DFT results

crystal	symmetry	case	method	remark	calculated smallest direct gap [eV]	expt.
monoclinic Ga5ScN6	Cm	-	vdW-DF-C09	-	2.094	-
Cu2GaScO4	P-3m1	on the lattice of Cu2GaAlO4	HSE06+D3(BJ)-ATM	-	3.309	-
Ga3AlN4	Cm	-	HSE06@PBE	-	3.933	Ga3AlN4 (alloy, P63mc): band gap = 3.95 eV (film, 106 nm, 300 K, spectroscopic ellipsometry)
fluorite TiO2	Fm-3m	-	rSCAN	-	2.146	TiO2 (anatase, I41/amd): smallest direct gap = 3.98 eV (experiment quoted from earlier work)
In6P5Sb	Cm	-1% uniaxial strain along [100]	PBEsol+D3(BJ)	doubtful: the gap is so narrow that the bands may be crossed or inverted	0.033	In6P5Sb (alloy, F-43m): band gap = 1.03 eV (film, 10 K, fit to optical absorption spectrum)
monoclinic Ga2AlN3	Cc	-	PBE	-	2.317	Ga2AlN3 (alloy, P63mc): band gap = 4.09 eV (film, photoluminescence peak)
trigonal ordered Ga0.75In0.25N	P3m1	-	PBE	-	0.794	Ga0.75In0.25N (alloy, P63mc): band gap = 2.55 eV (film, 105 nm, 295 K, optical transmission)
rhombohedral ordered K0.5Na0.5F	R-3m	-	PBE	-	5.921	-
tetragonal ordered Mg0.2Zn0.8O	I-4m2	-2.25% strain along [001], no Poisson relaxation	PBEsol	-	1.078	Mg0.2Zn0.8O (alloy, Fm-3m): smallest direct gap = 4.73 eV (film, abstract says band gap)
rhombohedral YInGa2O6	R3	+3% (10-10) biaxial strain, out-of-plane dimension fixed	HSE06@PBE	-	3.316	-
rhombohedral GaAlO3	R3m	under biaxial strain of -1.6% in the (11-20) plane	HSE06@PBE	-	4.780	GaAlO3 (alloy, R-3c): band gap = 6.45 eV (film, XPS energy-loss onset)
trigonal Ge3P4	P31c	-	HSE06@PBE	-	0.579	-
VReS4	-	2D slab, cell parameters taken from MoReS4	rSCAN	-	1.232	-
tetragonal In5AlP6	P-4m2	at a pressure of 6 GPa	vdW-DF	doubtful: the result may owe much to the strain of another method's geometry	1.615	-
tetragonal BaLiTeF	P4/nmm	under biaxial strain of -0.8% in the (110) plane	PBE0@PBE	-	4.045	-
rhombohedral ordered In0.5Al1.5O3	R3	+2.4% (0001) biaxial strain, out-of-plane dimension fixed	HSE06@PBE	-	5.050	-
trigonal YGaInN3	P3m1	cell parameters taken from YScInN3	GW (G0W0@PBE)	-	1.607	-
CsCaH3	Pm-3m	+1% biaxial strain in the (111) plane	LDA	-	2.670	-
rhombohedral ordered Ga1.5Al0.5O3	R3	under uniaxial strain of +2.4% in the [11-20] direction	PBEsol	-	3.293	Ga1.5Al0.5O3 (alloy, monoclinic beta, C2/m): band gap = 5.15 eV (film, XPS energy loss onset)
monoclinic MgHfTa2O8	C2	under uniaxial strain of +1% in the [001] direction	HSE06@PBE	-	5.780	-
monoclinic CdSnO3	C2/m	+2.4% strain along [010], no Poisson relaxation	r2SCAN	-	1.286	unstrained CdSnO3 (Pnma): band gap = 3.0 eV (powder)
ZB GaAs	-	under uniaxial strain of +3% in the [110] direction	PBEsol0	-	1.255	unstrained GaAs (zincblende, F-43m): band gap = 1.43 eV
tetragonal LaNbO4	P-4m2	-	PBE0@PBE	-	4.702	LaNbO4 (C2/c): optical gap = 4.35 eV (from a fit that allows for excitons, at an unstated temperature, by diffuse reflectance, on a powder)
tetragonal ordered Ga0.75Al0.25As	P-4m2	-	HSE06@PBE	-	1.227	Ga0.75Al0.25As (alloy, F-43m): band gap = 1.81 eV (film, 300 K, direct, reflectivity)